Task: estimate the r²SCAN result for rhombohedral AlInO₃ [R3c].
Answer: theoretical smallest direct gap 2.887 eV

Q: What does r²SCAN give for monoclinic tantalum pentoxide [Cm] (+1.5% shear strain between [010] and [001])?
A: The theoretical smallest direct gap is 3.606 eV.
In the lab, unstrained Ta2O5 (Amm2) shows a band gap of 4.0 eV (powder, diffuse reflectance).

Task: estimate the GW (G0W0@PBE) result for tetragonal ordered Mg₀.₅Zn₀.₅O [P4̄m2].
Answer: theoretical smallest direct gap 3.590 eV
In experiments on Mg0.5Zn0.5O (alloy, P63mc), the band gap is 4.5 eV (film).

Q: What does GGA-PBE give for tetragonal GeTiO₄ [P4̄2₁m] (on the lattice of GeSiO4)?
A: The theoretical smallest direct gap is 1.667 eV.

Task: estimate the GGA-PBE result for tetragonal yttrium oxychloride [P4/nmm] (+2.25% shear strain between [001] and [100]).
Answer: theoretical smallest direct gap 5.129 eV

Q: What does PBE+D3(BJ) give for orthorhombic HgCdPBr [Pmm2] (+1.5% uniaxial strain along [010])?
A: The theoretical smallest direct gap is 1.080 eV.

Q: What does GGA-PBE give for Hf2GeSiO8 [Cmm2]?
A: The theoretical smallest direct gap is 2.661 eV.

Task: estimate the GGA-PBE result for orthorhombic calcium bromide (+1% uniaxial strain along [010], other dimensions held).
Answer: theoretical smallest direct gap 4.587 eV